Computed values

compound  symmetry  system  theory  remark  result  expt.
Sc4InAlN6 (scandium indium aluminum nitride)  C2/m  -  PBE  doubtful  mean electronic dielectric constant ε∞ 9.234; polarization-averaged long-wavelength refractive index 3.039  -
cubic Na3SbSe4  -  biaxial ε∥ = -1.2%, (001) plane  PBEsol  -  volume 26.0 Å3/atom  unstrained Na3SbSe4 (I-43m): volume 26.38 Å³/atom (diffraction)
SbGaSe2Te  -  sheet, biaxial strain ε∥ = +0.5%  r2SCAN  doubtful  E_vac − E_VBM 4.49 eV  -
ordered SiAs0.5P0.5  -  sheet, biaxial strain ε∥ = -2%  HSE06@PBE  -  calculated bandgap energy 2.44 eV  -
PbB2GeO6  R-3  -  HSE06@PBE  -  calculated bandgap energy 5.21 eV  -
InGa3Al3Sb7 (indium gallium aluminum antimonide)  Cm  -  PBEsol  -  calculated smallest valence-to-conduction band gap at the same k-point 0.456 eV  -
Cu2GaAlSe4 (copper gallium aluminum selenide)  I-4  uniaxial [100] strain of +3%  PBEsol  -  calculated smallest valence-to-conduction band gap at the same k-point 0.467 eV  -
MoN (molybdenum nitride)  P6_3/mmc  biaxial ε∥ = +3%, (0001) plane  PBE  -  mean density of states in a window of roughly ±0.2 eV centred on EF 0.432 states/eV per atom; elastic strain energy 35.39 meV/atom; average in-plane normal stress (+ tensile, − compressive) 18.00 GPa  -